Calculated properties

| Crystal | Space group | System | experiment | Functional | Remark | Result |
|---|---|---|---|---|---|---|
| rock-salt rubidium hydride(1 1 0) | - | 4.2 Å film | - | optB86b-vdW | - | E_vac − E_CBM 1.35 eV |
| ordered Sn₀.₂Si₀.₈C | R3m | P_{Si} (site 2 of 4), 1 in 12 | - | PBE | - | length of lattice vector a 3.191 Å; length of lattice vector c 39.20 Å; mean dopant–neighbour distance over the 4 closest atoms 1.866 Å; relative change in volume per atom -0.671 % |
| β-copper gallium oxide(1 0 0) | - | 13.3 Å film | - | PBEsol | - | mean nearest-neighbour (NN) spacing 1.862 Å; extent of the slab's atomic coordinates along the surface normal 11.52 Å; shortest interatomic distance 1.801 Å |
| ScTh₃ | Pm3̄m | - | - | PET-MAD-S 1.6 (machine-learned potential) | - | ΔH_f -0.03 eV per atom |
| ordered Ta₀.₂₅Nb₀.₇₅AsO₅ | Pm | - | - | PBE | - | ΔH_f -1.97 eV per atom |
| AlCuNi(1 1 0) | I4mm | 6.2 Å film | - | r2SCAN | - | average DOS within approximately ±0.2 eV of the Fermi level 0.401 states/eV per atom |
| Ba₂O₉PbTi₃ | P3m1 | - | - | HSE06 | - | calculated electronic band gap 3.84 eV |
| Ga4In4AsP3Sb4 | P3m1 | - | - | PBE | - | ΔH_f -0.19 eV per atom |
| ordered Sc₀.₆In₀.₂Al₀.₂N | I4mm | - | - | PBE | - | directionally averaged hole effective mass (harmonic mean) 0.349 m_0 |
| As₃GaTi₂ | P6̄m2 | neutral Gaᵢ, 24-atom cell, from the pure elements | - | LDA | doubtful: it includes the strain energy of another functional's geometry | ΔE_f -0.29 eV |
| tetragonal PTO | - | neutral V_{O} (next to 1 Ti), 30-atom cell, from the pure elements | - | PBE | doubtful: it includes the strain energy of another functional's geometry | ΔE_f 4.91 eV |
| PdPtS₄ | - | neutral V_{Pt} in a sheet, 36-atom cell, from the pure elements | - | PET-OMAD-S (machine-learned potential) | - | ΔE_f 4.28 eV |
| beta-gallium(II) sulfide | - | 2D form, 3 layers | GaS (beta-GaS, hexagonal layered, P63/mmc): band gap 2.44 eV (few layers, 10.3 nm, spectroscopic imaging ellipsometry) | HSE06@PBE | - | calculated electronic band gap 2.51 eV |
| TaVC | P-3m1 | Zr substituting for V, 1 in 8 | - | PBE | - | average DOS within approximately ±0.4 eV of the Fermi level 0.507 states/eV per atom |
| NiFe | R-3m | (11-20) surface, 6.2 Å film | - | EAM (force field) | - | surface energy 1.86 J/m^2 |
| ordered Cs₀.₂₅K₀.₇₅Cl | Pm3̄m | - | - | PBE | - | m_e* 0.46 m_0 |
| Al₂N₃Ti(0 1 0) | Pmmn | 8.2 Å film | - | MEAM (force field) | - | surface energy 1.68 J/m^2 |
| HfSiTa | Ima2 | - | - | PBEsol | - | average DOS within approximately ±0.2 eV of the Fermi level 0.529 states/eV per atom |
| LuO₇Sc₂Ta | C222₁ | - | - | MACE-MPA-0 (machine-learned potential) | - | isotropic shear modulus μ (Hill approximation) 89.38 GPa; E_Hill 225.1 GPa; highest Γ-point phonon frequency of the simulation cell 888.2 1/cm; E_mix (ref. Lu₃TaO₇ and Sc₃TaO₇, both C2221) -20.42 meV/atom; ν_H 0.259; aggregate compressional wave velocity V_P 6.261 km s⁻¹ |
| ordered AlP₀.₂As₀.₈ | Cm | - | - | PBE | doubtful | m_e* 0.32 m_0 |
| LuN | Fm-3m | (001) surface, 7.1 Å film | - | PBE | - | surface energy 1.19 J/m^2 |
| Fe₄PdPt₃ | Cmmm | - | - | PBE | - | average DOS within approximately ±0.4 eV of the Fermi level 0.764 states/eV per atom; spin polarization ratio near the Fermi energy -46.18 %; largest atomic spin magnetic moment 2.945 μ_B |
| MgCdGa2Al2O8 | Imm2 | neutral Mg-on-Al antisite, 28-atom cell | - | HSE06 | - | calculated largest gap near E_F 4.024 eV; calculated ε(lowest unoccupied) − ε(highest occupied) 0.000 eV; total spin magnetic moment of the cell 1 μ_B; largest atomic spin magnetic moment 0.206 μ_B |
| ordered LiFeSTe₀.₇₅Se₀.₂₅ | P3m1 | - | - | PBEsol | - | average DOS within approximately ±0.4 eV of the Fermi level 0.633 states/eV per atom |